Calculated properties

Crystal	Space group	Case	Theory	Remark	Result	measured
hexagonal AuGaO2	P6_3/mmc	-	PBEsol+SOC	-	average DOS within approximately ±0.2 eV of the Fermi level 0.101 states/eV per atom	-
tetragonal Pd12In3Sn	P4/mmm	-	DFT (PBEsol)	without LO-TO splitting	highest Γ-point phonon frequency 206 cm-1	-
orthorhombic UPt	Cmcm	biaxially strained by +3.6% in the (001) plane, cell otherwise fixed	WC	doubtful: a label or description may not fit the structure that was computed	total magnetic moment per atom 0.6 μB per atom	unstrained UPt (CrB type, Cmcm): saturation moment per atom = 0.113 μB
trigonal Hg3Mg5S7Se	P3m1	-	r2SCAN meta-GGA	-	volume per atom 24 A^3/atom	-
trigonal Fe2Mn3Pt	P-3m1	-	DFT-LDA	-	total magnetic moment per atom 1.8 μB per atom	-
RuPd5	C2/m	+1.6% uniaxial strain along [100]	HSE06 hybrid DFT	-	average DOS within approximately ±0.2 eV of the Fermi level 0.721 states/eV per atom	-
triclinic CH2N4	P1	-	HSE12s	-	effective mass of electrons 1.63 mₑ	-
In2TeS	Ima2	-1.2% biaxial strain in the (001) plane	DFT (PBEsol)	-	volume per atom 27 A^3/atom	-
tetragonal Pb2SSe	P4/mmm	-	DFT (PBEsol)	-	volume per atom 27 A^3/atom	-
cubic RuIrCuZn	F-43m	-	PET-OMat-S (machine-learned potential)	-	E_form 0.2 eV/atom	-
trigonal Al3PAs2	P-3m1	-	r2SCAN meta-GGA	-	E_form -0.3 eV/atom	-
tetragonal yttrium monoantimonide	P4/mmm	-	OFR2	-	average DOS within approximately ±0.2 eV of the Fermi level 0.728 states/eV per atom; mean carrier speed at the Fermi energy 3.547 10⁵ m/s	-
SnSe2	C2/c	-	HSE06 hybrid DFT	-	calculated minimum vertical band gap 0.901 eV	SnSe2 (P-3m1): smallest direct gap = 1.62 eV (optical measurement)
monoclinic C4H4N8O2	P2_1/c	-	r2SCAN+D3(BJ)	-	calculated minimum vertical band gap 2.528 eV	-
tetragonal WAu4	I4/m	-2% strain applied along the [100] axis	DFT (PBEsol)	-	E_strain 1.467 meV per atom; uniaxial stress (tension positive) -1.372 GPa	-
LaRhNiSnSb	P4/nmm	-	PET-OMat-S (machine-learned potential)	-	lowest optical phonon frequency at Γ (imaginary shown as negative) 62.64 cm-1	-
TiAgF6	Fm-3m	-	rSCAN	doubtful: it includes the strain energy of another functional's geometry	E_form -2.7 eV/atom	-
tetragonal CsTl2TaSe4	I-42m	-	optB88-vdW	doubtful	directional harmonic mean hole mass ⟨1/m_h*⟩⁻¹ 0.670 mₑ	-
B2 NiTi	-	at a pressure of 4 GPa	r2SCAN meta-GGA	-	lattice constant a 2.967 Å; calculated density 6.773 g cm⁻³; mean NN distance 2.570 Å; min. Ti–1NN distance 2.570 Å; longest Ti bond length in the first coordination shell 2.570 Å; relative change in volume ΔV/V_0 -2.181 %	NiTi (high-temperature phase, Pm-3m) at ambient pressure: density = 6.45 g/cm³ (Nitinol, near-equiatomic); NiTi (A2, Pm-3m) at ambient pressure: a = 3.01 Å (probably ordered as B2 type)
Sr6TaS8	Fm-3m	-	SevenNet-0 (machine-learned potential)	without LO-TO splitting	highest Γ-point phonon frequency 265 cm-1	-
tetragonal Pb2Cr3As2O2	I-4m2	biaxially strained by -3% in the (001) plane	HSE06 hybrid DFT	doubtful: it relaxed to a cell whose proportions differ from the given one's by over 8%	average DOS within approximately ±0.2 eV of the Fermi level 0.241 states/eV per atom; spin polarization around the Fermi energy 36.51 %; maximum site-projected spin moment 3.615 Bohr magnetons; E_strain 12.65 meV per atom; mean in-plane stress (negative in compression) -4.268 GPa	-
Mg2CdHgTe4	I-4	+3% biaxial strain in the (001) plane, other dimensions held	WC	-	effective mass of electrons 0.10 mₑ	-
tetragonal NbZn2Tl	P4/mmm	-	DFT-LDA	-	E_form 0.0 eV/atom	-
rock salt plutonium antimonide	-	biaxially strained by +1.5% in the (001) plane	r2SCAN meta-GGA	-	volume per atom 33 A^3/atom	unstrained PuSb (Fm-3m): volume = 30.15 Å³/atom (diffraction)
trigonal W2HfS2Se4	P3m1	-	r2SCAN+D3(BJ)	-	average DOS within approximately ±0.2 eV of the Fermi level 0.096 states/eV per atom	-
tetragonal CrCo2Ge	P4/mmm	biaxially strained by +1.6% in the (110) plane, cell otherwise fixed	DFT (PBEsol)	-	total magnetic moment per atom 1.0 μB per atom	-
rhombohedral LuRhH6	R-3m	-	DFT (PBEsol)	without LO-TO splitting	highest Γ-point phonon frequency 2018 cm-1	-
triclinic Ga4TeSeS2	P1	-	HSE06+D3	-	volume per atom 25 A^3/atom	-
tetragonal Ag4InSn2Sb	I4/mmm	-	MACE-MPA-0 (machine-learned potential)	-	E_form 0.1 eV/atom	-
rhombohedral MgHg3S4	R3m	biaxially strained by +1.6% in the (0001) plane	AM05	-	volume per atom 25 A^3/atom	-
PtAg3	Pm-3m	+1.2% shear strain between [001] and [110]	r2SCAN meta-GGA	-	mean NN distance 2.855 Å; min. Pt–1NN distance 2.855 Å; longest Pt bond length in the first coordination shell 2.880 Å	-
tetragonal Zr2CoIn8	P4/mmm	-	PET-OMat-S (machine-learned potential)	-	compression modulus 77 GPa	-